EAM (force field) gives Ni3Cu (I4/mmm) a cell volume per atom of 11.1 Å³/atom. SevenNet-0 (machine-learned potential) gives Al8P4As3Sb (P3m1) (-2.25% uniaxial strain along [11-20]) a cell volume per atom of 22.5 Å³/atom. PET-OMAD-S (machine-learned potential) predicts that MgTiGa2 (P4/mmm) (-0.8% uniaxial strain along [001]) has a cell volume per atom of 15.9 Å³/atom. r²SCAN predicts that LaRh2B2C (I4/mmm) has a cell volume per atom of 13.0 Å³/atom. r²SCAN gives CsCl-type HfNi a cell volume per atom of 15.8 Å³/atom. HSE predicts that BeZnSn2As4 (I-4) has a cell volume per atom of 23.7 Å³/atom. r²SCAN gives SrNiAuZn (R3m) a cell volume per atom of 21.5 Å³/atom. PET-OMat-S+D3(BJ) (machine-learned potential) predicts that CaGaAlTe4 (P4/nbm) has a cell volume per atom of 30.1 Å³/atom. r²SCAN gives RbGaSbH (P3m1) a cell volume per atom of 26.4 Å³/atom. r2SCAN+D3(BJ) gives YLiSTe (R-3m) a cell volume per atom of 24.6 Å³/atom. HSE predicts that SnGe7 (I-42m) has a cell volume per atom of 24.3 Å³/atom. Experiment gives TaNi3 (Pmmn) a volume of 12.34 Å³/atom (diffraction). LAK predicts that TaNi3 (Pm-3m) has a cell volume per atom of 12.8 Å³/atom. BEEF-vdW predicts that KPt2P2 (I4/mmm) has a cell volume per atom of 22.6 Å³/atom. GGA-PBEsol predicts that MoSi5C6 (P3m1) has a cell volume per atom of 10.7 Å³/atom. r2SCAN+D3(BJ) gives In6PAs5 (C222) a cell volume per atom of 27.6 Å³/atom. GGA-PBEsol gives MgAc2O4 (I4/mmm) a cell volume per atom of 14.4 Å³/atom. Experiment gives unstrained TaB (Cmcm) a volume of 11.21 Å³/atom (diffraction). MACE-MPA-0 (machine-learned potential) gives CrB-type TaB (-0.8% biaxial strain in the (001) plane) a cell volume per atom of 11.2 Å³/atom. r²SCAN predicts that Al5As2Sb3 (R3m) has a cell volume per atom of 26.8 Å³/atom. HSE gives CsZnSb (P-6m2) a cell volume per atom of 37.0 Å³/atom. r²SCAN predicts that Zr2TiCu (P4/mmm) (+1% biaxial strain in the (100) plane) has a cell volume per atom of 18.9 Å³/atom. Experimentally, unstrained ZnGeN2 (Pna21) has a volume of 11.40 Å³/atom (diffraction). N12 predicts that ZnGeN2 (I-42d) (+1% biaxial strain in the (001) plane) has a cell volume per atom of 11.3 Å³/atom. MS1 predicts that Al8NP7 (P-4m2) (at 3 GPa) has a cell volume per atom of 18.5 Å³/atom. BEEF-vdW predicts that SrAlO3 (Pm-3m) has a cell volume per atom of 11.4 Å³/atom. Experimentally, unstrained CuSiO3 (R-3) has a volume of 15.50 Å³/atom (diffraction). rVV10 gives CuSiO3 (Pmma) (+1.5% uniaxial strain along [010]) (remark: not the ground state) a cell volume per atom of 11.9 Å³/atom. HSEsol predicts that Ti3Fe2Zn (P4/mmm) (at 2.5 GPa) has a cell volume per atom of 12.9 Å³/atom. HSE predicts that Ga2Al2N3P (Cmm2) has a cell volume per atom of 12.9 Å³/atom. HISS+SOC predicts that In3GaAs3Sb (Pm) (-1.5% uniaxial strain along [001]) has a cell volume per atom of 27.7 Å³/atom. PET-OMAD-S (machine-learned potential) predicts that LuSi2TaO8 (I-4) has a cell volume per atom of 9.7 Å³/atom. GGA-PBEsol predicts that BaSrSi4 (Immm) has a cell volume per atom of 23.4 Å³/atom. PET-OMat-S (machine-learned potential) gives SrAg2PbGe (Imm2) a cell volume per atom of 25.3 Å³/atom. GGA-PBEsol predicts that Hf2Mo (I4/mmm) has a cell volume per atom of 19.1 Å³/atom. SCAN+rVV10 gives ZnRh2NiC (P4/mmm) a cell volume per atom of 11.8 Å³/atom.